According to mBEEF, Ir$_{4}$CoAl$_{5}$ [No. 123] has a magnetic moment of 0.1 μ_B/atom.
At the r2SCAN level, Sn2TiO4 [P42/mbc] shows an a-axis length of 8.539 Å, a lattice constant c of 5.934 Å, a density of 5.362 g/cm^3, a mean NN distance of 2.014 Å, a minimum distance from O to its nearest neighbors of 1.975 Å and a longest O–X distance (X = first-shell neighbor) of 2.207 Å. In experiments on Sn2TiO4 (P42/mbc), a = 8.492, c = 5.923 Å (X-ray diffraction).
At the r2SCAN-L level, FeRh$_{2}$Al$_{4}$ [No. 139] shows a mean atomic volume of 14 Å3/atom.
According to PBEsol, TiMnCoGa [No. 216] (-1.6% biaxial strain in the (001) plane) has a D(E) averaged from about 0.2 eV below to about 0.2 eV above E$_{F}$ of 1.052 states/eV per atom, an average electron speed at the Fermi level of 1.344 10⁵ m/s, a spin polarization near the Fermi level of -88.53 %, a largest on-site spin moment of 0.896 μB, a magnetocrystalline anisotropy energy (positive for an easy axis) of -0.008 meV per atom and a magnetocrystalline anisotropy energy per unit volume (positive values favor an easy axis) of -0.112 MJ/m³.
At the PBEsol level, Nb$_{8}$Re [No. 139] shows a K$_{0}$ of 200 GPa.
At the r2SCAN level, Ag$_{2}$MgSiSeTe$_{3}$ [No. 8] shows a K$_{0}$ of 45 GPa.
According to HSEsol, Ba$_{2}$CoB$_{2}$O$_{6}$ [No. 166] (+1.2% biaxial strain in the (0001) plane) has a largest on-site spin moment of 2.736 μB.
According to HISS+SOC, C$_{10}$H$_{8}$I$_{2}$N$_{2}$Pt [No. 15] has a calculated E$_{g}$ (direct) of 2.656 eV.
According to PBEsol, HfMoTa$_{2}$Si$_{4}$ [No. 47] has a D(E) averaged from about 0.2 eV below to about 0.2 eV above E$_{F}$ of 0.472 states/eV per atom.
At the r2SCAN level, KLiSn$_{4}$I$_{10}$ [No. 97] shows a mean atomic volume of 39 Å3/atom.
According to HSE06, BeGa$_{2}$Te$_{4}$ [No. 82] (+1% biaxial strain in the (001) plane) has a m$_{e}$* of 0.47 m_0.
At the r2SCAN level, Cr$_{4}$Mg [No. 87] shows a mean atomic volume of 12 Å3/atom.
At the HSE06 level, Cs$_{2}$AuBi [No. 63] (-1.5% biaxial strain in the (001) plane) shows a mean atomic volume of 45 Å3/atom.
According to PBEsol, Ta$_{2}$W$_{3}$Al$_{2}$ [No. 166] has a D(E) averaged from about 0.2 eV below to about 0.2 eV above E$_{F}$ of 0.663 states/eV per atom, a modulus of rigidity (Hill average) of 47.67 GPa, an E$_{Hill}$ of 133.2 GPa, an elastic stiffness constant C$_{11}$ of 344.0 GPa, an elastic stiffness constant C$_{12}$ of 172.3 GPa and an elastic stiffness constant C$_{13}$ of 111.8 GPa.
At the r2SCAN+D3(BJ) level, C$_{10}$H$_{18}$Br$_{2}$N$_{4}$S$_{2}$Sn [No. 2] (+2.4% uniaxial strain along [010], other dimensions held) (remark: doubtful: the cells may differ in a second way, such as a distortion that only some of them made, so their differences needn't come from the stated change) shows a minimum distance from Br to its nearest neighbors of 2.334 Å and a longest Br–X distance (X = first-shell neighbor) of 2.334 Å.
At the PET-OMat-S (machine-learned potential) level, Ru$_{4}$Ni$_{5}$Pt [No. 38] shows a K$_{0}$ of 235 GPa.
According to HISS, NpAlGa [No. 194] has a calculated bandgap of 0.0 eV.
At the r2SCAN level, Zr4Pt2NiPd [Pm] (+1.6% biaxial strain in the (001) plane, other dimensions held) shows a mean NN distance of 2.770 Å, a minimum distance from Pt to its nearest neighbors of 2.776 Å and a longest Pt–X distance (X = first-shell neighbor) of 2.981 Å.
At the PET-OMAD-S (machine-learned potential) level, Ca$_{2}$AuCu$_{4}$As$_{3}$ [No. 115] (+2.4% biaxial strain in the (001) plane) shows a strain energy per atom of 5.091 meV per atom and an average in-plane stress (tensile positive) of 1.843 GPa.
At the optPBE-vdW level, NiV$_{2}$Se$_{6}$ [No. 12] (on the lattice of NiNb2Se6) shows a D(E) averaged from about 0.2 eV below to about 0.2 eV above E$_{F}$ of 0.309 states/eV per atom.
At the PBEsol level, IrRu6 [R-3m] shows a formation energy per atom of 0.1 eV/atom.
At the PET-OMat-S (machine-learned potential) level, NaPuCO₅ [P6₃/mmc] shows a mean atomic volume of 14 Å3/atom.
At the LDA level, C$_{22}$H$_{12}$Se$_{4}$ [No. 2] shows a mean atomic volume of 11 Å3/atom.
According to r2SCAN+rVV10, NiTaF$_{6}$ [No. 225] has a formation energy per atom of -2.8 eV/atom.